Task: estimate the HSE06+D3 result for CuZrIO6 (P312).
Answer: volume 13.3 Å³ per atom

Task: estimate the the learned potential PET-MAD, at its own relaxed structure and not DFT's result for KZnSb (P4/nmm).
Answer: volume, as a learned potential alone relaxes it 28.84 Å³ per atom, formation energy, as a learned potential alone relaxes it -0.496 eV per atom and energy above rivals, as a learned potential alone relaxes it 47 meV per atom

Q: What does r2SCAN+rVV10 give for PbMgP2Se6 (R3)?
A: The magnetic moment is 0.00 μB per atom.

Task: estimate the r2SCAN+U+rVV10 result for MnTiI4 (P2/m).
Answer: formation energy -0.94 eV per atom

Task: estimate the r²SCAN result for AgHgF3 (R3c).
Answer: density 8.34 g/cm³, energy above competing phases 32 meV/atom and cohesive energy 2.59 eV/atom

Q: What does r2SCAN+D4 give for SiS2OF6 (P1)?
A: The formation energy is -2.19 eV per atom.

Task: estimate the r2SCAN+rVV10 result for SiAsH (R-3).
Answer: calculated band gap 2.34 eV

Task: estimate the r²SCAN result for RbSrHgBi (F-43m).
Answer: calculated band gap 1.09 eV

Q: What does r2SCAN+rVV10 give for Cs6Ti2S9 (Pm)?
A: The magnetic moment is 0.00 μB per atom.

Task: estimate the PBE result for Mg2Fe3Ge (R-3m).
Answer: density 5.54 g/cm³, energy above competing phases 66 meV/atom, cohesive energy 3.65 eV/atom and states at Fermi level 0.74 per eV per atom

Q: What does r2SCAN+U give for CaNi(SeO3)2 (P21/m)?
A: The formation energy is -1.56 eV per atom.

Task: estimate the r²SCAN result for LiCo2Sn (Fm-3m).
Answer: largest atomic moment 1.50 μB, magnetisation 0.00 T, size of the spin polarisation at Fermi level 0.0 % and lead of parallel spins over the best other order -114 meV per magnetic atom

Q: What does PBE give for NbVRuAl (F-43m)?
A: The volume is 15.2 Å³ per atom.

Task: estimate the r2SCAN+U result for O3-NaTiO2 (R-3m).
Answer: largest atomic moment 0.68 μB, magnetisation 0.00 T and lead of parallel spins over the best other order -17 meV per magnetic atom

Q: What does r²SCAN give for hexagonal Al4SiC4?
A: The calculated least direct gap is 1.68 eV.
Experiment gives it a smallest direct gap of 3.2 eV (hexagonal wurtzite-type Al4SiC4, phase modulated spectroscopic ellipsometry).

Q: What does r²SCAN give for AlAsO4 (Pnc2)?
A: The density is 5.21 g/cm³, the energy above competing phases is 53 meV/atom and the cohesive energy is 5.09 eV/atom.
In experiments on AlAsO4 (alarsite, P3121), the density is 3.32 g/cm³.

Q: What does DD-RSH-CAM with spin-orbit coupling give for GaAlGe2Te2 (P21/m)?
A: The calculated band gap is 1.28 eV.

Q: What does PBE give for Sc2Ti5B6N4 (R-3m)?
A: The volume is 9.4 Å³ per atom.

Task: estimate the r²SCAN result for MgCo7 (Im-3m).
Answer: magnetic moment 1.60 μB per atom

Task: estimate the r²SCAN result for NaLaRe2O6 (Pmn21).
Answer: largest atomic moment 1.16 μB, magnetisation 0.00 T and lead of parallel spins over the best other order -393 meV per magnetic atom

Q: What does r2SCAN+U give for CoMoO(PO4) (C2/c)?
A: The formation energy is -2.08 eV per atom.

Q: What does r²SCAN give for PdAuSn8 (C222)?
A: The density is 8.39 g/cm³, the energy above competing phases is 69 meV/atom, the cohesive energy is 3.42 eV/atom and the states at Fermi level is 0.36 per eV per atom.

Q: What does HSE06 give for Li2BaGeSe4 (I-42m)?
A: The calculated band gap is 2.27 eV.
In experiments on Li2BaGeSe4 (I-42m), the band gap is 2.4 eV (tetragonal).

Task: estimate the r²SCAN result for Mn(IO3)2 (P21).
Answer: largest atomic moment 4.15 μB, magnetisation 0.00 T and lead of parallel spins over the best other order -7 meV per magnetic atom
Measurements on Mn(IO3)2 (P21) find an ordered moment of 4.26 μB (for Mn, 1.6 K, neutron powder diffraction).

Task: estimate the HSE06 result for Mn2OSe (P4/mmm).
Answer: calculated band gap 2.00 eV

Q: What does r²SCAN give for Hf2Ni2Sn (Pmn21)?
A: The magnetic moment is 0.00 μB per atom.

Q: What does HSEsol give for NaCdSb (Pnma)?
A: The calculated band gap is 0.63 eV.

Q: What does r²SCAN give for WMn2B2 (Cmmm)?
A: The magnetic moment is 0.65 μB per atom.

Task: estimate the r²SCAN result for In2IrO6 (P42/mnm).
Answer: largest atomic moment 0.38 μB, magnetisation 0.00 T and lead of parallel spins over the best other order -17.8 meV per magnetic atom

Q: What does r2SCAN+rVV10 give for Ni5Os3Ta4Te8 (P1)?
A: The volume is 20.4 Å³ per atom.

Q: What does r²SCAN give for ScMnCo2Si2 (P21/m)?
A: The volume is 13.2 Å³ per atom.

Task: estimate the r²SCAN result for PuCm2O5 (R-3m).
Answer: largest atomic moment 6.31 μB, magnetisation 0.00 T and lead of parallel spins over the best other order -11 meV per magnetic atom